First-principles data

When Ga2PbBr4 (Cmmm, #65) is calculated with r2SCAN+rVV10, the shear modulus is 7 GPa and the modulus of elasticity in tension is 18 GPa.
When a (110) slab of WVHf (Imma, #74) is calculated with DFT (r2SCAN), the surface formation energy is 2.80 J/m^2.
We ran the RPA on formation and cohesion (on r2SCAN's orbitals) on PbLiF5 (C2/c, #15) and found that its atomisation energy per atom within the random phase approximation (RPA) is 3.41 eV/atom and its E_f (RPA) is -2.26 eV/atom.
When BPS4 (I222, #23) is calculated with hybrid DFT (HSE06), the calculated band gap is 3.09 eV. Measurements on BPS4 (alloy, Ibam) find a band gap of 3.3 eV (UV-vis-NIR spectroscopy).
When Ta2Ba2O7 (Cmcm, #63) is calculated with derived from G₀W₀@HSE06, the G₀W₀ quasiparticle gap opening relative to HSE06 is 0.87 eV.
We ran DFT (r2SCAN) on Zr2Y3N4 (C2/m, #12) and found that its ρ_calc is 6.09 g cm⁻³, its decomposition energy ΔE_d (compound minus competing phases) is 42 meV/atom, its energy of cohesion is 6.50 eV/atom and its total DOS at the Fermi energy is 0.29 per eV per atom.
When W7Zr (Im-3m, #229) is calculated with DFT (r2SCAN), the magnetic moment is 0.00 Bohr magnetons per atom.
We ran DFT (r2SCAN) on Pd3SrSi (P4/nmm, #129) and found that its ρ_calc is 7.64 g cm⁻³, its decomposition energy ΔE_d (compound minus competing phases) is 50 meV/atom, its energy of cohesion is 4.48 eV/atom and its total DOS at the Fermi energy is 0.33 per eV per atom.